Simulation summary

Ru (space group Fm-3m) by GFN1-xTB (tight binding) -> bulk modulus B 215 GPa; vs measured: Ru (hcp, P63/mmc): bulk modulus 320.8 GPa
MgInAlO4 (space group R3m) by SevenNet-0 (machine-learned potential) -> bulk modulus B 153 GPa
Ga3P2Sb (space group P3m1), at the lattice parameters of Ga3As2Sb by DFT-PBEsol -> C44 34.39 GPa, Poisson's ratio from the Hill-averaged bulk and shear moduli 0.195, longitudinal acoustic velocity (polycrystalline average) 4.630 km/s, aggregate shear-wave velocity VS 2.850 km/s, θD from the mean sound velocity 321.6 K
BaCaSn2O6 (space group Amm2) by rigid-ion Morse (force field) -> V/N 13.5 Å^3/atom
CoAl2 (space group I4/mmm) by DFT (r2SCAN) -> V/N 12.6 Å^3/atom
AlNbO2 (space group R-3m) by SevenNet-l3i5 (machine-learned potential) -> lowest q = 0 optical phonon frequency ν_opt (minus sign if imaginary) -310.6 cm^-1
AgCd (space group Pm-3m) by CHGNet 0.3.0 (machine-learned potential) -> V/N 19.6 Å^3/atom; vs measured: volume 18.46 Å³/atom (diffraction)
cubic boron arsenide (space group F-43m) by GFN1-xTB (tight binding) -> VRH shear modulus G 128.9 GPa, VRH Young's modulus 304.0 GPa; vs measured: shear modulus 128 GPa (zincblende, single crystal, averaged), Young's modulus 388 GPa (cubic, single crystal)
FeCo2Pd2 (space group I4/mmm) by DFT-PBEsol -> DOS within ~0.2 eV of EF 0.879 states/eV per atom, DOS spin polarization near EF -67.26 %, maximum site-projected spin moment 2.723 Bohr magnetons
CoIrTi2CuAl5 (space group Pm) by revTPSS (remark: doubtful: it includes the strain energy of another functional's geometry) -> ΔHf -0.48 eV atom⁻¹
La2ScAlO6 (space group P4/mmm), at the lattice parameters of La2FeAlO6 by DFT-PBEsol -> calculated minimum direct band gap 2.743 eV
RhCuAl2 (space group P4mm) by PET-OMat-S (machine-learned potential) -> lowest q = 0 optical phonon frequency ν_opt (minus sign if imaginary) 135.2 cm^-1